Computed values

Hg4SSeTe2 (I-42m), uniaxial strain ∥ [110]: +1.2%
functional: r²SCAN
cell parameter a: 6.369 Å
cell length c: 12.47 Å
mass density: 7.676 g cm⁻³
average distance from each atom to its closest neighbor: 2.673 Å
shortest Hg nearest-neighbour distance: 2.606 Å
d_max from Hg to its first coordination shell: 2.818 Å

Sc2TiAuC (P4/mmm), pressure: 4 GPa
functional: PBEsol
lowest q = 0 optical phonon frequency ν_opt (minus sign if imaginary): 94.77 cm-1

Sn3Sb2Se6 (P-31m)
functional: PBEsol
second-order elastic constant C33: 87.07 GPa
second-order elastic constant C44: 27.56 GPa
Voigt-Reuss-Hill Poisson ratio ν_VRH: 0.309
polycrystalline longitudinal sound velocity: 3.396 km s⁻¹
transverse sound velocity vt of the polycrystalline aggregate: 1.785 km s⁻¹
ΘD (elastic): 196.0 K

Mg6ZnO7 (R-3m), pressure: 4 GPa
functional: rigid-ion Morse (force field)
cell volume per atom: 9.3 Å^3/atom

CaPb4Se2S3 (C2/m)
functional: r²SCAN
E_form: -1.02 eV atom⁻¹

Ag3CuAu2Sn2 (Amm2), lattice parameters set to Ag3CuNi2Sn2 values
functional: HSEsol
N(E) within ~0.2 eV of EF: 0.204 states/eV per atom

MgCdSTe (P3m1), uniaxial strain ∥ [0001]: -0.5%
functional: PBEsol+D3(BJ)
remark: without LO-TO splitting
ω_max(Γ): 363 cm-1

VTaCSe2 (P3m1), +0.75% biaxial strain parallel to (11-20)
functional: r2SCAN+D3(BJ)
out-of-plane strain ε⊥ for the (11-20) orientation: -0.179 %

Hf2WN (Immm)
functional: r2SCAN+SOC
E_form: -0.62 eV atom⁻¹

SrCdCu4O6 (Pmm2), (001) biaxial strain, ε∥ = +3.6%, ε⊥ = 0
functional: MACE-MPA-0 (machine-learned potential)
lowest q = 0 optical phonon frequency ν_opt (minus sign if imaginary): 48.48 cm-1

TaAu2 (P6/mmm)
functional: LAK
N(E) within ~0.4 eV of EF: 0.324 states/eV per atom

L12 CrPt3 (Pm-3m), +2.25% biaxial strain in the (110) plane
functional: MS2
cell volume per atom: 14.8 Å^3/atom
measured: unstrained CrPt3 (Pm-3m): volume = 14.52 Å³/atom (diffraction)